Computed values

With DFT (PBEsol), we obtain for CaO3 (Aea2) a formation enthalpy of -1.5 eV/atom.
Calculations on a neutral In-site vacancy (site 3 of 3) in In3Ga4AlN8 (indium gallium aluminum nitride) (R3m) (48 atoms per supercell) with DFT (PBEsol) yield a total spin moment m_s of the cell of 2.927 μB and a highest spin magnetic moment among all atomic sites of 0.538 μB.
Calculations on a neutral P antisite on the As site (site 2 of 6) in ordered GaP0.25As0.75 (P3m1) (48 atoms per supercell) with HSE06 hybrid DFT yield a computed maximum bandgap in the neighbourhood of the Fermi energy of 1.360 eV and a computed occupied-unoccupied gap of 1.360 eV. Measurements on GaP0.25As0.75 (alloy, F-43m) find a band gap of 1.72 eV (film, photoluminescence).
Calculations on Ba2InGa3O8 (R-3m) with r2SCAN meta-GGA yield a formation enthalpy of -2.1 eV/atom.
Calculations on the (100) surface plane of Co-In compound CoIn5 (I4/mcm) (film thickness 3.5 Å) with SevenNet-0 (machine-learned potential) yield a surface formation energy of 0.6 J m⁻².
Calculations on a neutral Zn antisite on the Al site (4-fold site) in La-Pd-Zn-Al compound La2Pd4ZnAl3 (C222) (30-site supercell, all Δμ = 0 relative to the elemental phases) with DFT (PBEsol) yield an E_f of 0.5 eV.
Calculations on Li2TaO3 (C2/m) with HSE06 hybrid DFT yield a computed lowest direct bandgap of 2.074 eV.
Calculations on Sr incorporated on the La sublattice (site 2 of 2) in La-Ir-Co-Pt compound La6IrCoPt2 (R3) (1 out of 24) with r2SCAN+SOC yield a density of states N(E) averaged over approximately E_F ± 0.4 eV of 0.746 states/eV per atom.
Calculations on Ta substituting for Ca in Sr2CaAu2 (P4/mbm) (1 in 6) with vdW-DF3-opt2 yield a density of states N(E) averaged over approximately E_F ± 0.4 eV of 0.674 states/eV per atom.
With PBEsol+DMFT, we obtain for the Rh-Ni compound Rh3Ni4 (I4/mmm) a computed energy band gap of 0.0 eV.
With rev-vdW-DF2, we obtain for the (10-10) surface plane of FeB2 (iron diboride) (P6_3/mmc) (film thickness 9.6 Å) an E_vac − E_F of 4.9 eV.
Calculations on a neutral Sb-site vacancy in La2Sb (lanthanum antimonide) (P4/nmm) (24 atoms per supercell) with HSE12 yield a density of states N(E) averaged over approximately E_F ± 0.4 eV of 0.813 states/eV per atom.
With r2SCAN-L, we obtain for Bi2SSeTe (P2_1/m) a computed energy band gap of 0.6 eV.
Calculations on the (11-20) surface plane of BaSrPd2P2 (barium strontium palladium phosphide) (P-3m1) (film thickness 4.1 Å) with r2SCAN+SOC yield a density of states N(E) averaged over approximately E_F ± 0.2 eV of 0.377 states/eV per atom.
With HSE12s, we obtain for the (010) surface of MgVO3 (Cmcm) (20.3 Å film) a computed energy band gap of 4.5 eV.
With rev-vdW-DF2, we obtain for Ge incorporated on the Si sublattice in CuGaSiO4 (I2_12_12_1) (1 out of 4) a computed maximum bandgap in the neighbourhood of the Fermi energy of 0.244 eV and a computed occupied-unoccupied gap of 0.244 eV.
With r2SCAN meta-GGA, we obtain for Sb incorporated on the Ti sublattice (site 2 of 2) in BaTiO3 (barium titanate) (C222_1) (1 out of 6) a lattice parameter a of 5.758 angstrom, a unit cell dimension b of 9.973 angstrom, a lattice parameter c of 14.05 angstrom, a ⟨d⟩ from the doped site to its 6 NNs of 1.989 angstrom and a volume change per atom of 0.959 %.
With mBEEF, we obtain for Zn substituting for Ni in SrCuNiP2 (I-4m2) (1 in 5) a density of states N(E) averaged over approximately E_F ± 0.4 eV of 0.268 states/eV per atom.
With DFT (PBEsol), we obtain for the (001) surface plane of Au-Ag-In compound Au3Ag2In2 (P-1) (film thickness 19.8 Å) (remark: doubtful) a density of states N(E) averaged over approximately E_F ± 0.2 eV of 0.342 states/eV per atom.
With HSE06 hybrid DFT, we obtain for Ba2CdPoO6 (Fm-3m) a computed maximum bandgap in the neighbourhood of the Fermi energy of 1.756 eV and a computed occupied-unoccupied gap of 0.865 eV.
Calculations on the (001) surface of Nb2O3 (C2/c) (9.2 Å film) with r2SCAN meta-GGA yield a density of states N(E) averaged over approximately E_F ± 0.2 eV of 0.542 states/eV per atom.
Calculations on Si substituting for Sb in Au5AgSb (P4/mmm) (1 in 4) with HSE12 (remark: doubtful) yield a density of states N(E) averaged over approximately E_F ± 0.4 eV of 0.252 states/eV per atom.
Calculations on Pb substituting for Ti in Ti2VO5 (C2/c) (1 in 8) with GAM yield a total spin moment m_s of the cell of 10 μB and a highest spin magnetic moment among all atomic sites of 2.214 μB.
Calculations on vanadium incorporated on the Nb sublattice in Cs2NaNbOF5 (I4mm) (1 out of 4) with r2SCAN meta-GGA (remark: doubtful: the run may have ended in a false, metastable or unconverged electronic or spin state) yield a spin polarisation in the vicinity of the Fermi level of 61.93 % and a total spin moment m_s of the cell of 2.006 μB.